First-principles data

compound & symmetry & system & functional & result & lab value \\
\hline
orthorhombic CSi₂ & Imma & - & GGA-PBEsol & lattice constant a 2.582 Å; lattice constant b 11.64 Å; lattice constant c 4.835 Å; density 3.116 g/cm³; mean distance to the nearest neighbour 1.817 Å & - \\
B27 FeB & - & -2.25% biaxial strain parallel to (001) & GGA-PBE & lattice constant a 5.321 Å; lattice constant b 2.881 Å; lattice constant c 4.083 Å; density 7.073 g/cm³; mean distance to the nearest neighbour 1.939 Å; shortest distance from Fe to its first shell of neighbours 2.106 Å & FeB (Pnma): a = 5.505 Å (powder XRD, on the paper's own axes); unstrained FeB (orthorhombic, Pnma): density = 6.7 g/cm³ \\
orthorhombic PdNiSi₂ & Pmm2 & -1.5% uniaxial deformation along [001] & GGA-PBEsol & lattice constant a 3.186 Å; lattice constant b 3.308 Å; lattice constant c 14.39 Å; density 7.267 g/cm³; mean distance to the nearest neighbour 2.317 Å; shortest distance from Pd to its first shell of neighbours 2.372 Å & - \\
monoclinic Co₅Ni & P2/m & +1.5% biaxial strain parallel to (001) & GGA-PBEsol & lattice constant a 4.316 Å; lattice constant b 2.478 Å; lattice constant c 5.946 Å; density 9.225 g/cm³; mean distance to the nearest neighbour 2.436 Å; shortest distance from Co to its first shell of neighbours 2.430 Å & - \\
tetragonal GdCr₄Al₈ & I4/mmm & - & PBE+U & lattice constant a 8.958 Å; lattice constant c 5.058 Å & a = 8.967, c = 5.128 Å (CeMn4Al8 type) \\
monoclinic IrCoSi₂ & P2₁ & -1.2% uniaxial deformation along [001] & GGA-PBEsol & lattice constant a 4.585 Å; lattice constant b 4.613 Å; lattice constant c 4.524 Å; density 10.67 g/cm³; mean distance to the nearest neighbour 2.351 Å; shortest distance from Ir to its first shell of neighbours 2.399 Å & - \\
FeNi7 & Cmmm & +2.4% uniaxial strain along [001] & GGA-PBEsol & lattice constant a 4.919 Å; lattice constant b 6.834 Å; lattice constant c 5.033 Å; density 9.161 g/cm³; mean distance to the nearest neighbour 2.452 Å; shortest distance from Fe to its first shell of neighbours 2.454 Å & - \\
trigonal MgZn₂S₂Se & P3m1 & - & GGA-PBEsol & lattice constant a 3.921 Å; lattice constant c 9.643 Å; density 3.856 g/cm³; mean distance to the nearest neighbour 2.355 Å & - \\